{"compound": "MAX-phase Cr2AlC", "method": "LDA", "incompressibility [GPa]": 214, "measured": "bulk modulus 138 GPa (polycrystal, ultrasonic speeds of sound)"}
{"compound": "hcp Sc", "space_group": "#194", "method": "rVV10", "Sc spin moment [μ_B]": 0.00}
{"compound": "perovskite TbMnO3", "method": "PBEsol+U, on the crystal relaxed again in that, with a U of 3.9 eV on Mn", "highest Γ-point phonon frequency including LO-TO splitting [cm-1]": 671}
{"compound": "sigma-Ta2Al", "method": "GGA-PBE", "a [angstrom]": 9.939, "unit-cell edge length c [angstrom]": 5.218, "measured": "a = 9.828, c = 5.232 Å (Nb2Al type)"}
{"compound": "CsLu7Se11", "space_group": "#64", "method": "r²SCAN", "energy required to separate the solid into free neutral atoms [eV per atom]": 5.18}
{"compound": "Sr2Bi2O5", "space_group": "#62", "method": "optB86b-vdW", "formation enthalpy [eV per atom]": -2.12}
{"compound": "rutile CrO2", "space_group": "#136", "method": "rVV10", "Cr spin moment [μ_B]": 1.73}
{"compound": "GdB6", "space_group": "#221", "method": "vdW-DF-cx", "theoretical band gap E_g [eV]": 0.00}
{"compound": "orthorhombic Ta3N5", "system": "based on the r2SCAN crystal structure", "method": "G₀W₀@HSE06", "theoretical band gap E_g [eV]": 2.40}
{"compound": "chalcopyrite ZnGeP2", "space_group": "#122", "method": "r²SCAN+rVV10", "a [angstrom]": 5.429, "unit-cell edge length c [angstrom]": 10.697, "measured": "a = 5.465, c = 10.708 Å (chalcopyrite, single crystal)"}
{"compound": "wurtzite GaN", "method": "PBE+D3", "incompressibility [GPa]": 181, "measured": "bulk modulus 194 GPa (hexagonal, Voigt average of measured single-crystal stiffnesses)"}
{"compound": "Cs2W3O9(TeO3)", "space_group": "#173", "method": "HSE", "theoretical band gap E_g [eV]": 4.14}
{"compound": "spinel CoCr2O4", "space_group": "#227", "method": "PET-OMATPES (a learned potential that was trained on r²SCAN), at its own relaxed structure and not DFT's", "formation enthalpy [eV per atom]": -2.15, "measured": "formation enthalpy -1430 kJ/mol (298 K, thermochemical tables)"}
{"compound": "Sc3CrO6", "space_group": "#148", "method": "PBE+U", "total magnetic moment per atom [Bohr magnetons per atom]": 0.30}
{"compound": "ErFeO3", "space_group": "Pnma", "method": "r²SCANh", "remark": "4f levels left out", "theoretical minimum direct energy gap [eV]": 3.07, "measured": "ErFeO3 (Pnma): band gap 2.1 eV (nanostructure)"}
{"compound": "NaBrO3", "space_group": "#198", "method": "r²SCAN+D4", "longitudinal sound velocity [km s⁻¹]": 4.22, "transverse sound velocity [km s⁻¹]": 2.40, "Debye temperature [K]": 324, "measured": "longitudinal speed of sound 3.954 km/s (cubic, single crystal, 298 K, Hill average of single-crystal constants, adiabatic, ultrasonic pulse), transverse speed of sound 2.235 km/s (cubic, single crystal, 298 K, Hill average of single-crystal constants, adiabatic, ultrasonic pulse), Debye temperature 247 K"}
{"compound": "Cu2ZnSnSe4", "space_group": "I-42m", "method": "LDA", "volume [Å³ per atom]": 21.9, "measured": "volume 22.93 Å³/atom (diffraction)"}
{"compound": "NbFeSb half-Heusler", "method": "BLYP", "total magnetic moment per atom [Bohr magnetons per atom]": 0.00}
{"compound": "D022 TaAl3", "method": "BLYP", "a [angstrom]": 3.891, "unit-cell edge length c [angstrom]": 8.667, "measured": "a = 3.851, c = 8.558 Å (D0_22)"}
{"compound": "monoclinic Cu2GeS3", "method": "vdW-DF2", "incompressibility [GPa]": 55}
{"compound": "CsLiSO4", "space_group": "#62", "method": "revPBE", "theoretical minimum direct energy gap [eV]": 5.12}
{"compound": "Ba4Au3Ge20", "space_group": "Pm-3n", "method": "r²SCAN", "formation enthalpy [eV per atom]": -0.36}
{"compound": "Yb2CdS4 thiospinel", "method": "r²SCAN", "remark": "in its own antiferromagnetic order", "total magnetic moment per atom [Bohr magnetons per atom]": 0.00}
{"compound": "K2Cd(CN)4", "space_group": "Fd-3m", "method": "LAK", "incompressibility [GPa]": 22}
{"compound": "Tl2Hg3Te4", "space_group": "#15", "system": "cell and ions relaxed in r2SCAN+rVV10", "method": "PBEsol-1/2", "theoretical band gap E_g [eV]": 1.32, "measured": "optical gap 0.9 eV (at an unstated temperature)"}
{"compound": "EuCdGeSe4", "space_group": "#40", "method": "BLYP", "remark": "in its own antiferromagnetic order", "total magnetic moment per atom [Bohr magnetons per atom]": 0.00}
{"compound": "half-Heusler HfCoSb", "method": "HSEsol", "a [angstrom]": 5.959, "measured": "a = 6.038 Å"}
{"compound": "Heusler Ni2HfGa", "method": "vdW-DF2", "a [angstrom]": 6.227, "measured": "a = 6.045 Å (diffraction)"}
{"compound": "3R-ZrCl2", "system": "cell and ions relaxed in r2SCAN+rVV10", "method": "RPA", "remark": "from hcp Zr", "formation enthalpy [eV per atom]": -1.87, "measured": "ZrCl2 (phase not stated): formation enthalpy -502 kJ/mol, or -1.734 eV/atom (298.15 K)"}
{"compound": "Ba6BiB3S12", "space_group": "#14", "method": "GGA-PBEsol", "formation enthalpy [eV per atom]": -1.45}
{"compound": "Ru2TiGe", "space_group": "Fm-3m", "method": "r²SCAN-L", "a [angstrom]": 6.065, "measured": "a = 6.034 Å (polycrystal, 300 K, powder X-ray diffraction)"}
{"compound": "CaMg2Bi2", "space_group": "P-3m1", "method": "r²SCAN+rVV10", "a [angstrom]": 4.735, "unit-cell edge length c [angstrom]": 7.652, "measured": "a = 4.724 Å (trigonal CaAl2Si2-type, 300 K, powder XRD)"}